Simulation summary

L12 LuPt3 in Pm-3m by r2SCAN => calculated band gap 0.00 eV
triclinic Al$_2$GaInTe$_6$ in P1, no. 1 by HSE06 => magnetic moment per atom 0.00 μ_B/atom
trigonal W$_8$Hg$_3$S$_{16}$ in P-3m1, no. 164 by r2SCAN => volumetric mass density 7.49 g/cm^3, energy above the convex hull of competing phases 17 meV/atom, cohesive energy of the solid 4.95 eV atom⁻¹
monoclinic La$_7$Se$_{10}$ in Cc, no. 9 by r2SCAN => average volume per atom 27.9 Å³ per atom
Dy6HgSi2 in Immm by r2SCAN+rVV10 => shear modulus μ 40 GPa, E 100 GPa
Ta2VO6 in P42/mnm, (110) surface by r2SCAN+rVV10 => E$_{surf}$ 1.37 J/m^2
Nd2Ni2In in Cmmm, (010) surface, no spin by r2SCAN => E$_{surf}$ 1.10 J/m^2
trigonal Cu$_{19}$Li$_8$Na$_2$ in P-3m1, no. 164 by r2SCAN+rVV10 => average volume per atom 14.1 Å³ per atom
α-MoNiO$_4$ by r2SCAN+U => bulk modulus B 138 GPa
CsTlTi2O5 in Cm, Al on Ti's site by derived from HSE06, and from the study of a defect (r2SCAN, against HSE06's band edges, with one trapped carrier's self-interaction removed) => ΔE between dopant acceptor level E$_A$ and nearest band edge 1.31 eV
RaGeSi5N8 in Pmn21, B on Si's site by the study of a defect (r2SCAN, against HSE06's band edges) => dopant E$_{form}$ (mid-gap Fermi level) 0.49 eV
(010) monoclinic Ta$_5$C$_3$N surface in Cm, no. 8 by r2SCAN => WF 3.42 eV
monoclinic Ga$_3$Cd$_4$Cu$_2$LiSe$_{10}$ in C2, no. 5 by r2SCAN => average volume per atom 24.8 Å³ per atom
monoclinic ZrK$_2$Ge$_2$O$_7$ in C2/c, no. 15 by r2SCAN+rVV10 => volumetric mass density 4.15 g/cm^3, energy above the convex hull of competing phases -37 meV/atom, cohesive energy of the solid 5.46 eV atom⁻¹
monoclinic Al$_5$O$_6$ in P2$_1$/m, no. 11 by r2SCAN => formation enthalpy -2.83 eV atom⁻¹
K3WAsSe3 in Pnma, (110) surface by r2SCAN => E$_{surf}$ 0.22 J/m^2
orthorhombic Zn$_2$Rh$_4$Hf in Cmmm, no. 65 by r2SCAN => bulk modulus B 184 GPa
triclinic GaVP$_4$O$_{14}$ in P-1, no. 2 by r2SCAN+rVV10 => volumetric mass density 3.19 g/cm^3, energy above the convex hull of competing phases 31 meV/atom, cohesive energy of the solid 5.43 eV atom⁻¹
tetragonal CsGe$_4$Nb$_{16}$Te$_{16}$ in P4/m, no. 83 by r2SCAN+rVV10 => average volume per atom 28.8 Å³ per atom
orthorhombic LuGe$_2$ in Cmcm, no. 63 by r2SCAN => shear modulus μ 52 GPa, E 129 GPa
orthorhombic Bi$_2$CaO$_5$ in Pbca, no. 61 by r2SCAN => volumetric mass density 7.27 g/cm^3, energy above the convex hull of competing phases 8 meV/atom, cohesive energy of the solid 4.28 eV atom⁻¹
monoclinic AgSb$_2$O$_6$ in C2/m, no. 12 by r2SCAN => formation enthalpy -1.18 eV atom⁻¹
monoclinic YNa$_3$Br$_6$ in P2$_1$/c, no. 14 by r2SCAN => formation enthalpy -1.94 eV atom⁻¹
orthorhombic Cd$_2$BaTe$_3$ in Pmn2$_1$, no. 31 by r2SCAN+rVV10 => volumetric mass density 5.45 g/cm^3, energy above the convex hull of competing phases 89 meV/atom, cohesive energy of the solid 3.03 eV atom⁻¹
(101) monoclinic PtPdRb$_2$ surface in P2$_1$/m, no. 11 by r2SCAN => WF 2.27 eV
orthorhombic AlSmO$_3$ by HSE06 (remark: 4f levels left out) => calculated band gap 6.19 eV
ZnAl2Te4 in I-42m by r2SCAN => magnetic moment per atom 0.00 μ_B/atom
tetragonal Sn$_2$Sr$_5$O$_9$ in P4$_2$/mnm, no. 136 by r2SCAN => average volume per atom 15.4 Å³ per atom
monoclinic AlMgRbP$_2$ in P2/c, no. 13 by r2SCAN => shear modulus μ 29 GPa, E 71 GPa
monoclinic YNaCs$_2$I$_6$ in P2$_1$/c, no. 14 by PBEsol ΔSCF, scaled to measurement => estimated lowest 4f→5d absorption energy of Ce³⁺ 3.39 eV
YCuAl in P-62m, (10-10) surface by r2SCAN => E$_{surf}$ 1.53 J/m^2
hexagonal Ta$_3$BaSe$_6$ in P-62m, no. 189 by r2SCAN+rVV10 => calculated band gap 0.00 eV